a ferroelectric LiTaO₃(112̄0) slab (R3c) (film 7.8 angstroms in thickness) was studied in WC, where its valence band maximum below the vacuum level equals 6.89 eV.
a MgCdSe₂(110) slab (I4̄2d) (film 17.0 angstroms in thickness) was studied in PBE0@PBE, where its valence band maximum below the vacuum level equals 7.01 eV.
Within HSE06@PBE, a SnSiO₄(110) slab (C222₁) (film 5.1 angstroms in thickness) is found to have a valence band maximum below the vacuum level of 9.56 eV.
Within DFT-PBEsol, a CdGePAs(112̄0) slab (R3m) (film 8.1 angstroms in thickness) is found to have a valence band maximum below the vacuum level of 4.85 eV.
Within PBE+D3(BJ), a freestanding sheet of As₄S₃Se₃ (Cm) (N = 2 layers) (remark: doubtful) is found to have a valence band maximum below the vacuum level of 5.00 eV.
The (010) surface of ScIn2AlN4 (Cm) (8.5 Å film) was studied in DFT (r2SCAN), where its valence band maximum below the vacuum level equals 4.96 eV.
When Sn3N4 (Fd-3m) is measured, the ionisation energy is 5.9 eV (film). Within HSE06@PBE, a β-Sn₃N₄(0001) slab (film 5.2 angstroms in thickness) is found to have a valence band maximum below the vacuum level of 6.47 eV.
a zincblende CdO(110) slab (film 5.4 angstroms in thickness) was studied in DFT (r2SCAN), where its valence band maximum below the vacuum level equals 5.66 eV.
Within revPBE+D3(BJ), a freestanding sheet of In₃GaSe₄ (Pm) (N = 2 layers) (remark: doubtful) is found to have a valence band maximum below the vacuum level of 5.68 eV.
an AlGa₂B₃N₆(010) slab (Cm) (film 4.3 angstroms in thickness) was studied in SCAN, where its valence band maximum below the vacuum level equals 5.14 eV.
Within rev-vdW-DF2, a freestanding sheet of pyrochroite H₂MnO₂ (P3̄m1) (N = 3 layers) (remark: not the ground state) is found to have a valence band maximum below the vacuum level of 2.12 eV.
A freestanding sheet of InS (C2/m) (N = 2 layers) was studied in PBE+D3(BJ), where its valence band maximum below the vacuum level equals 5.82 eV.
a HgZnSSe(112̄0) slab (R3m) (film 8.1 angstroms in thickness) was studied in DFT-PBEsol, where its valence band maximum below the vacuum level equals 5.70 eV.
Within HSE06+D3(BJ), a Zr₄CP₄(100) slab (I4/mmm) (film 9.2 angstroms in thickness) is found to have a valence band maximum below the vacuum level of 4.54 eV.
The (100) surface plane of byströmite (MgSb₂O₆) (film 7.1 angstroms in thickness) was studied in DFT-PBE, where its valence band maximum below the vacuum level equals 8.15 eV.
Within DFT-PBEsol, the (100) surface of CdBiS2Br (C2/m) (19.9 Å film) is found to have a valence band maximum below the vacuum level of 4.93 eV.